Simulation summary

r²SCAN+rVV10 run on tetragonal BiIn (P4/nmm) finished: cell volume per atom = 30.5 A^3/atom [experiment: volume 29.88 Å³/atom (diffraction)]
r²SCANh run on rhombohedral Ga3O7As (R3m) finished: cell volume per atom = 11.4 A^3/atom
r²SCAN+U run on triclinic SnZr7Fe8Ca12Si4O48 (P-1) finished: cell volume per atom = 12.6 A^3/atom
r2SCAN run on trigonal TiTlSbO6 (P312) finished: cell volume per atom = 12.3 A^3/atom
r2SCAN run on orthorhombic GaOsCr4C2 (Pmmn), no spin finished: cell volume per atom = 10.8 A^3/atom
r²SCAN+rVV10 run on Mg2CdZnO4 (I-42m) finished: cell volume per atom = 12.7 A^3/atom
r2SCAN run on monoclinic V3NaO7 (C2) finished: cell volume per atom = 12.5 A^3/atom
r2SCAN run on hexagonal ZnAuZr (P6_3/mmc) finished: cell volume per atom = 18.3 A^3/atom
HSE06 run on monoclinic NbInO4 finished: cell volume per atom = 12.0 A^3/atom [experiment: volume 11.96 Å³/atom (diffraction)]
optB86b-vdW run on TiNF (Pmmn) finished: cell volume per atom = 11.6 A^3/atom
r2SCAN run on monoclinic CrNi2Se4 (Cm) finished: cell volume per atom = 18.0 A^3/atom
r2SCAN run on rhombohedral Al3Fe8 (R-3m) finished: cell volume per atom = 12.2 A^3/atom